When Cd2PbSiSb4 (I-42m) is calculated with GAM, the density of states within about 0.2 eV of the Fermi level is 0.250 states/eV per atom.
When orthorhombic Al4IrNi2Ru (Pmm2) (biaxial ε_∥ = +1.5%, (001) plane) is calculated with DFT-r2SCAN, the volume is 13 Å³ per atom.
We ran N12 on hexagonal O6Ru2Sr (P63/mcm) and found that its bulk modulus is 101 GPa.
We ran DFT-HSE06 on tetragonal BeMnO2 (I-42d) (cell parameters taken from BeMgO2) and found that its net moment is 1.2 μB per atom.
We ran PET-MAD-S 1.6 (machine-learned potential) on rhombohedral Hg4S3SnTe2 (R3m) (remark: doubtful: it includes the strain energy of another functional's geometry) and found that its energy of formation is -0.1 eV per atom.
When cubic Sc3Si (Pm-3m) is calculated with DFT-r2SCAN, the density of states within about 0.4 eV of the Fermi level is 1.406 states/eV per atom.
When C12H8AgN5O3 (C2) is calculated with HSE06+D3(BJ), the calculated smallest direct gap is 3.155 eV.
When TiZrCN (P4/mmm) is calculated with DFT-r2SCAN, the volume is 11 Å³ per atom.
When orthorhombic Pd3Si5Ta (Imm2) is calculated with DFT-PBEsol, the calculated band gap is 0.0 eV.
We ran WC on cubic AlCoMn2 (F-43m) and found that its net moment is 1.8 μB per atom. Experimentally, it has a saturation moment per atom of 0.515 μB (polycrystal, 5 K, SQUID VSM magnetisation).
We ran r2SCAN+D3(BJ) on Li3PSe4 (Pmn21) and found that its hole mass (harmonic mean over directions) is 1.163 m_e.
When Sr2SH2 (P-3m1) is calculated with DFT-PBEsol (remark: without LO-TO splitting), the top optical phonon is 871 cm⁻¹.
We ran DFT-HSE06 on trigonal LuN2Y (P-3m1) (biaxial ε_∥ = +2.4%, (0001) plane) and found that its lattice constant a is 3.493 Å, its lattice constant c is 16.54 Å, its density is 8.322 g/cm³, its mean distance to the nearest neighbour is 2.440 Å, its shortest distance from Y to its first shell of neighbours is 2.453 Å and its longest distance from Y to its first shell of neighbours is 2.455 Å.
When hexagonal Fe2LaSi (P63/mmc) is calculated with PET-OMat-S (machine-learned potential), the volume is 19 Å³ per atom.
When rhombohedral Ag5Ti2 (R-3m) (pressure: 12 GPa) is calculated with LAK, the density of states within about 0.2 eV of the Fermi level is 0.507 states/eV per atom.
We ran MACE-MPA-0 (machine-learned potential) on MgCdMn4S2Se4 (P1) (remark: not the ground state) and found that its shear modulus (Hill average) is 12.91 GPa, its Young's modulus (Hill average) is 35.30 GPa, its Poisson's ratio (Hill average) is 0.367, its longitudinal speed of sound in a polycrystal is 3.937 km/s, its transverse speed of sound in a polycrystal is 1.807 km/s and its elastic Debye temperature is 205.2 K.
When tetragonal Se2Zr (P4/nmm) is calculated with DFT (LDA) (remark: doubtful: it includes the strain energy of another functional's geometry), the energy of formation is -1.1 eV per atom.
When trigonal Hf2SSe7Ti2 (P3m1) is calculated with DFT-HSE06 (remark: doubtful), the calculated band gap is 0.4 eV.
We ran optB86b-vdW on cubic Fe3Se4 (Fd-3m) (remark: not the ground state; doubtful: it includes the strain energy of another functional's geometry) and found that its energy of formation is -0.1 eV per atom. In experiments on Fe3Se4 (C2/m), the formation enthalpy is -235 kJ/mol (give or take 0.044, at 298 K).
When tetragonal BaPt3Si (P4/nmm) is calculated with DFT-HSE06, the volume is 20 Å³ per atom.
We ran DFT-PBEsol on Ti2OF5 (Imm2) and found that its energy of formation is -3.3 eV per atom.
We ran DFT-PBEsol on trigonal LuO9Sc2Y3 (P3m1) and found that its hole mass (harmonic mean over directions) is 1.136 m_e.
We ran DFT-r2SCAN on trigonal Ba3CaHf2O8 (P-3m1) and found that its volume is 18 Å³ per atom.
We ran DFT (LDA) on tetragonal GeO8Zr3 (I-42m) (uniaxially strained by +1.6% along [001]) and found that its calculated smallest direct gap is 4.161 eV.